{"formula": "TiSiC2", "sg": "#186", "xc": "GGA-PBEsol", "remark": "doubtful", "mean electronic relative permittivity": 15.08, "long-wavelength refractive index (mean over directions)": 3.883}
{"formula": "AlBN2", "sg": "Pmc21", "xc": "r²SCAN", "mean electronic relative permittivity": 4.503, "long-wavelength refractive index (mean over directions)": 2.122}
{"formula": "B3 aluminium antimonide", "xc": "GGA-PBE", "remark": "doubtful", "mean electronic relative permittivity": 12.15, "observed": "electronic permittivity 10.24 (zincblende, from refractive index)"}
{"formula": "RhTaO4", "sg": "I41md", "xc": "GGA-PBEsol", "remark": "doubtful", "mean electronic relative permittivity": 9.363, "long-wavelength refractive index (mean over directions)": 3.060}
{"formula": "rutile-type zinc(II) fluoride", "xc": "GGA-PBEsol", "mean electronic relative permittivity": 2.610, "long-wavelength refractive index (mean over directions)": 1.615, "birefringence (extraordinary less ordinary index)": 0.034, "observed": "refractive index 1.497 (rutile, single crystal)"}
{"formula": "HfTi2SiO8", "sg": "#6", "xc": "GGA-PBEsol", "mean electronic relative permittivity": 5.961, "long-wavelength refractive index (mean over directions)": 2.442}
{"formula": "Al6SbP2As3", "sg": "#157", "xc": "GGA-PBEsol", "mean electronic relative permittivity": 9.730, "long-wavelength refractive index (mean over directions)": 3.119}
{"formula": "K2MgZnF6", "sg": "#225", "xc": "GGA-PBEsol", "mean electronic relative permittivity": 2.240, "long-wavelength refractive index (mean over directions)": 1.497, "birefringence (extraordinary less ordinary index)": 0.000}
{"formula": "Sn2Si3GeN8", "sg": "#6", "xc": "GGA-PBEsol", "mean electronic relative permittivity": 5.325, "long-wavelength refractive index (mean over directions)": 2.308}
{"formula": "zinc-blende beryllium selenide", "xc": "r²SCAN", "mean electronic relative permittivity": 5.570, "long-wavelength refractive index (mean over directions)": 2.360, "birefringence (extraordinary less ordinary index)": 0.000, "observed": "electronic permittivity 6.1"}
{"formula": "BaSr3F8", "sg": "#221", "xc": "GGA-PBEsol", "mean electronic relative permittivity": 2.321, "long-wavelength refractive index (mean over directions)": 1.524, "birefringence (extraordinary less ordinary index)": 0.000}
{"formula": "Cd2P3Cl", "sg": "#15", "xc": "GGA-PBE", "mean electronic relative permittivity": 8.511, "long-wavelength refractive index (mean over directions)": 2.917}
{"formula": "ScAlIn2O6", "sg": "#146", "xc": "GGA-PBEsol", "mean electronic relative permittivity": 4.494, "long-wavelength refractive index (mean over directions)": 2.120, "birefringence (extraordinary less ordinary index)": -0.081}
{"formula": "sodium metatantalate", "sg": "#148", "xc": "GGA-PBEsol", "mean electronic relative permittivity": 3.738, "long-wavelength refractive index (mean over directions)": 1.933, "birefringence (extraordinary less ordinary index)": -0.346}
{"formula": "ferroelectric lithium metatantalate", "sg": "#161", "xc": "LDA", "mean electronic relative permittivity": 5.243, "long-wavelength refractive index (mean over directions)": 2.290, "birefringence (extraordinary less ordinary index)": 0.041, "observed": "electronic permittivity 4.497 (single crystal, in the basal plane, 300 K, polarized infrared reflectivity), refractive index 2.18, size of the birefringence 0.002 (at 632.8 nm)"}
{"formula": "ZnGeO3", "sg": "C2/m", "xc": "GGA-PBEsol", "mean electronic relative permittivity": 4.392, "long-wavelength refractive index (mean over directions)": 2.096}
{"formula": "Mg3ZnCd2Te6", "sg": "#157", "xc": "GGA-PBEsol", "remark": "doubtful", "mean electronic relative permittivity": 7.037, "long-wavelength refractive index (mean over directions)": 2.653}
{"formula": "LiCa4B3N6", "sg": "Im-3m", "xc": "r²SCAN", "mean electronic relative permittivity": 4.095, "long-wavelength refractive index (mean over directions)": 2.023, "birefringence (extraordinary less ordinary index)": 0.000}
{"formula": "LiO4Cl", "sg": "#63", "xc": "GGA-PBE", "mean electronic relative permittivity": 2.284, "long-wavelength refractive index (mean over directions)": 1.511}
{"formula": "tetragonal strontium titanium trioxide", "xc": "r²SCAN+D3(BJ)-ATM", "mean electronic relative permittivity": 5.640, "long-wavelength refractive index (mean over directions)": 2.375, "birefringence (extraordinary less ordinary index)": 0.003, "observed": "SrTiO3 (Pm-3m): electronic permittivity 6.2 (from n squared), refractive index 2.49; SrTiO3 (phase not stated): size of the birefringence 0.0024 (single crystal, fully 18O-substituted, approximate low-temperature maximum, under 1.40 kV/cm along [110], rotating analyzer)"}
{"formula": "Cd2TiSnO6", "sg": "#146", "xc": "GGA-PBEsol", "mean electronic relative permittivity": 5.420, "long-wavelength refractive index (mean over directions)": 2.328, "birefringence (extraordinary less ordinary index)": -0.139}
{"formula": "YScAlInN4", "sg": "Pmm2", "xc": "GGA-PBEsol", "mean electronic relative permittivity": 8.514, "long-wavelength refractive index (mean over directions)": 2.918}
{"formula": "Si3GeO8", "sg": "#5", "xc": "GGA-PBEsol", "mean electronic relative permittivity": 2.412, "long-wavelength refractive index (mean over directions)": 1.553}
{"formula": "Ga2Al3As5", "sg": "#44", "xc": "GGA-PBEsol", "remark": "doubtful", "mean electronic relative permittivity": 11.07, "long-wavelength refractive index (mean over directions)": 3.327}